Simulation summary

With HSE06, we obtain for the trigonal RhNaS2(11-20) surface (space group No. 164) (10.8 Å thick) a mean nearest-neighbour distance of 2.432 angstrom, a distance between the top and bottom atomic planes of the slab of 9.085 angstrom and a min. internuclear distance of 2.235 angstrom.
Calculations on weberite-type CrNiNa2F7 with HSE06 yield a net magnetization of 0.45 Bohr magnetons per atom.
With EAM (force field), we obtain for Co3NiPt4 (space group P1) a bulk modulus of 228 GPa.
With BEEF-vdW, we obtain for a (110) slab of AlCuPtMn (approximately 11 Å thick) a density of states within about 0.2 eV of the Fermi energy of 0.444 states/eV per atom, a spin polarization P close to the Fermi level of -13.87 % and a largest single-site spin moment (m_max) of 3.876 μ_B.
Calculations on rhombohedral Co3FeSc2 (space group No. 166) with BEEF-vdW yield a density of states within about 0.4 eV of the Fermi energy of 0.977 states/eV per atom, a spin polarization P close to the Fermi level of -40.08 % and a largest single-site spin moment (m_max) of 2.248 μ_B.
Calculations on tetragonal Pt2Co5Rh (space group No. 139) with r2SCAN yield an a of 5.339 angstrom and a length of lattice vector c of 7.137 angstrom.
Calculations on Sr4Cu2Al3 (space group C2/m) with PBEsol (remark: without LO-TO splitting) yield an ω_max(Γ) of 302 cm⁻¹.
With rev-vdW-DF2, we obtain for the tetragonal Au3Ca2Sr(101) surface (space group No. 123) (3.4 Å thick) (remark: doubtful: it includes the strain energy of another functional's geometry) a surface energy of 0.91 J/m².
With OFR2, we obtain for a neutral La-site vacancy (V_La) in rhombohedral AlRh3La2 (space group No. 166) (supercell size: 24 atoms, reference: pure elements) (remark: doubtful: it includes the strain energy of another functional's geometry) an E_form of 2.25 eV.
Calculations on Ba4Mg4SiGe3 (space group Pm) with r2SCAN yield an average distance d_avg from Si to the 4 nearest atoms of 2.900 angstrom and an average distance d_avg from Ge to the 4 nearest atoms of 2.924 angstrom.
With HSE06, we obtain for the monoclinic Pd5Pt2(001) surface (space group No. 12) (18.2 Å thick) an E_vac − EF of 4.77 eV.
With N12, we obtain for Cl replacing S (Cl_S) (next to 1 Hg and 3 Zn) in trigonal Zn3HgCd2S6 (space group No. 156) (1 out of 18) (remark: doubtful) a total spin moment per cell of 0.026 μ_B and a largest single-site spin moment (m_max) of 0.002 μ_B.
With PBEsol, we obtain for Sb replacing Fe (Sb_Fe) in full-Heusler AlFeCo2 (1 out of 8) a total spin moment per cell of 36.79 μ_B and a largest single-site spin moment (m_max) of 2.793 μ_B.
With MVS, we obtain for the monoclinic Mo8NbTa2(100) surface (space group No. 12) (7.8 Å thick) an E_vac − EF of 4.08 eV.
Calculations on triclinic Ni4Pt3PdFe6 (space group No. 1) with HSE03 (remark: doubtful: it includes the strain energy of another functional's geometry) yield a mixing enthalpy with respect to C2/m Fe3Pt2Ni2 and C2/m Fe3Pd2Ni2 of -6.948 meV per atom.
Calculations on the triclinic VCsS3(100) surface (space group No. 2) (10.3 Å thick) with r2SCAN (remark: doubtful: the gap is so narrow that the bands may be crossed or inverted) yield a theoretical energy band gap of 0.03 eV.
Calculations on a neutral Si vacancy in ZrPdSi (space group Pnma) (24-atom cell, from the pure elements) with r2SCAN+SOC (remark: doubtful: it includes the strain energy of another functional's geometry) yield an E_form of 3.47 eV.
Calculations on Nb substituting for Ti (12-fold site) in Ti6Ga2C (space group P4/mmm) (1 in 24) with PBEsol yield a substitution energy E_sub of 0.10 eV.
Calculations on the orthorhombic RhSr2BaO5(100) surface (space group No. 71) (3.8 Å thick) with HSE06 yield a largest single-site spin moment (m_max) of 0.638 μ_B.
With PBEsol, we obtain for monoclinic Fe2YLaCSi2 (space group No. 8) a density of states within about 0.4 eV of the Fermi energy of 0.520 states/eV per atom, a Voigt–Reuss–Hill shear modulus of 68.33 GPa, a Young's modulus (Voigt–Reuss–Hill average) of 170.9 GPa, a maximum phonon frequency at Γ (simulation cell) of 836.7 cm⁻¹, a mixing enthalpy with respect to C2/m Y2Fe2CSi2 and C2/m La2Fe2CSi2 of 24.41 meV per atom and a Hill-averaged Poisson ratio of 0.251.
With LDA, we obtain for neutral O in an interstitial position (O_i) in trigonal AsP (space group No. 156) (simulation box of 36 atoms) a density of states within about 0.4 eV of the Fermi energy of 0.192 states/eV per atom.
Calculations on a neutral Pd interstitial in BaPd4B (space group Pnma) (24-atom cell, from the pure elements) with AM05 (remark: doubtful: it includes the strain energy of another functional's geometry) yield an E_form of 2.36 eV.
With r2SCAN, we obtain for a sheet of Zr2TaSe6 a density of states within about 0.4 eV of the Fermi energy of 0.389 states/eV per atom.
With PBEsol, we obtain for tetragonal Co2DyGe2 (space group No. 139) a volume per atom of 15.3 Å³ per atom.
Calculations on Bi replacing As (Bi_As) in trigonal Mn2CaAs2 (space group No. 164) (1 out of 12) with GW (G0W0@r2SCAN) yield a theoretical largest gap near EF of 0.747 eV and a theoretical highest occupied to lowest unoccupied eigenvalue gap of 0.747 eV.
With LDA, we obtain for the (11-20) surface of BaTiSe3 (space group P3m1) (9.0 Å film) a valence band maximum below the vacuum level of 4.17 eV.
Calculations on the rock-salt SrS(110) surface (10.6 Å thick) with r2SCAN yield a surface energy of 0.94 J/m².
Calculations on neutral N in an interstitial position (N_i) in TiNiSi-type AlPdY (simulation box of 24 atoms) with r2SCAN yield a maximum displacement of a host atom from its unrelaxed position of 0.136 angstrom.
With RPA@r2SCAN, we obtain for orthorhombic W3NbC4 (space group No. 42) an enthalpy of formation of -0.21 eV atom⁻¹.
With BEEF-vdW, we obtain for tetragonal RaPo3 (space group No. 127) (remark: doubtful: it includes the strain energy of another functional's geometry) an enthalpy of formation of -0.74 eV atom⁻¹.
Calculations on the orthorhombic Sn2PbS2Se(001) surface (space group No. 36) (8.8 Å thick) with HSE06 (remark: doubtful: it includes the strain energy of another functional's geometry) yield a surface energy of 0.10 J/m².
With r2SCAN+rVV10, we obtain for L21 AlCo2Ti a density of states within about 0.4 eV of the Fermi energy of 0.343 states/eV per atom, a spin polarization P close to the Fermi level of 86.31 % and a largest single-site spin moment (m_max) of 0.814 μ_B. Experiment gives it an ordered moment of 0.35 μB (for Co).